Computed values

Crystal, Symmetry, Case, Method, Remark, Result, expt.
monoclinic Pb4SSeTe2, P2/m, -, GGA-PBE, -, volume 31.8 Å³ per atom, -
hexagonal VN (vanadium mononitride), P6_3mc, -, GGA-PBEsol, -, density of states within about 0.2 eV of the Fermi level 0.468 states/eV per atom; mean Fermi velocity 2.275 10⁵ m/s; energy relative to the WC type structure 437.6 meV/atom, -
tetragonal TiSiC2, P-4m2, -, LAK, -, mean electron effective mass 0.53 electron masses, -
Sn3GeTe4, R3m, -1.2% uniaxial strain along [11-20], revPBE, doubtful: the gap is so narrow that the bands may be crossed or inverted, calculated smallest direct gap 0.080 eV, -
rhombohedral ScAlO3 (scandium aluminate), R3m, -, MACE-MPA-0 (machine-learned potential), -, volume 10.6 Å³ per atom, "ScAlO3 (Pnma): volume = 9.30 Å³/atom (293 K, diffraction)"
Nb2W2As3P5, Cm, -, TPSS, doubtful: it includes the strain energy of another functional's geometry, formation energy -0.43 eV per atom, -
monoclinic Mg2SiMoO7, Cm, -, MACE-MPA-0 (machine-learned potential), without LO-TO splitting, highest zone-center phonon frequency 931 cm⁻¹, -
monoclinic ordered TiSi0.5Ge0.5, C2/m, -2.4% biaxial strain parallel to (010), MACE-MPA-0 (machine-learned potential), -, "energy relative to the unstrained cell 10.25 meV/atom; mean in-plane stress, positive in tension -4.609 GPa", -
rhombohedral CdMnSSe, R3m, -, GGA-PBEsol, not the ground state, density 5.957 g/cm³; mean distance to the nearest neighbour 2.636 Å; lattice constant a 3.791 Å; lattice constant c 18.71 Å; mean distance from the Cd site to its 6 nearest neighbours 2.755 Å, -
LaLuAl2O6, I-42m, "+3.6% uniaxial strain along [001], other dimensions held", GGA-PBEsol, -, calculated band gap 3.51 eV, -
Cd2SSe, P3m1, +0.5% uniaxial strain along [11-20], Stillinger-Weber (force field), -, "energy relative to the unstrained cell 0.187 meV/atom; uniaxial stress, positive in tension 0.430 GPa", -
trigonal GaB2As3, P3m1, -, MS2, -, calculated band gap 0.43 eV, -
monoclinic RhCu2Al6, P2/m, -, LDA, -, density of states within about 0.2 eV of the Fermi level 0.321 states/eV per atom, -
rocksalt barium selenide, Fm-3m, -, GGA-PBE, without LO-TO splitting, highest zone-center phonon frequency 100 cm⁻¹, highest zone-centre phonon = 100 cm⁻¹ (infrared reflection TO mode)
monoclinic MnI2 (manganese diiodide), C2/m, [010] axis strained uniaxially by -0.8%, LDA, -, volume 30.8 Å³ per atom, -
FeCo2Ni, P4/mmm, +2% uniaxial strain along [100], MEAM (force field), -, volume 11.3 Å³ per atom, -
HfZrSi2O8, I-4m2, -, GGA-PBEsol, -, lattice constant a 6.590 Å; lattice constant c 5.973 Å; density 5.812 g/cm³; mean distance to the nearest neighbour 1.713 Å; shortest distance from O to its first shell of neighbours 1.632 Å; longest distance from O to its first shell of neighbours 1.633 Å, -
beta-platinum diiodide, P2_1/c, "+1.5% shear, axes [100] and [010]", rev-vdW-DF2, -, calculated band gap 0.91 eV, -
rhombohedral TaMoCSi, R3m, -, PET-MAD-S 1.6 (machine-learned potential), -, formation energy -0.30 eV per atom, -
rhombohedral Y2Fe15Al2, R-3m, -, GGA-PBE, -, volume 13.3 Å³ per atom, -
hexagonal Cd3B2Ge3C2, P-6m2, 3 GPa, r²SCAN, -, volume 15.2 Å³ per atom, -
rhombohedral NaBiS2 (sodium bismuth sulfide), R-3m, -, GGA-PBEsol, without LO-TO splitting, highest zone-center phonon frequency 252 cm⁻¹, -
ordered W0.5Mo0.5Te2, -, "free-standing 2D crystal, ε_biax = +0.8% in plane", GGA-PBEsol, without LO-TO splitting, highest zone-center phonon frequency 286 cm⁻¹, -
cubic YTi4Cu3O12, Im-3, [111] axis strained uniaxially by -0.8%, GGA-PBE, -, volume 10.4 Å³ per atom, -